pilsenite (Bi4Te3) was studied in rev-vdW-DF2, where its cell volume per atom equals 34.7 Å³ per atom. Experiment gives Bi4Te3 (R-3m) a volume of 34.22 Å³/atom (diffraction).
cubic perovskite BaRuO3 was studied in r2SCAN+rVV10, where its cell volume per atom equals 12.8 Å³ per atom. When BaRuO3 (R-3m) is measured, the volume is 13.78 Å³/atom (diffraction).
KHgClF2 (space group Pm) was studied in r2SCAN, where its cell volume per atom equals 21.3 Å³ per atom.
N1 Na1 Sn1 (space group P6_3mc, No. 186) was studied in PBE, where its cell volume per atom equals 18.2 Å³ per atom. As measured, it has a volume of 17.44 Å³/atom (220 K, diffraction).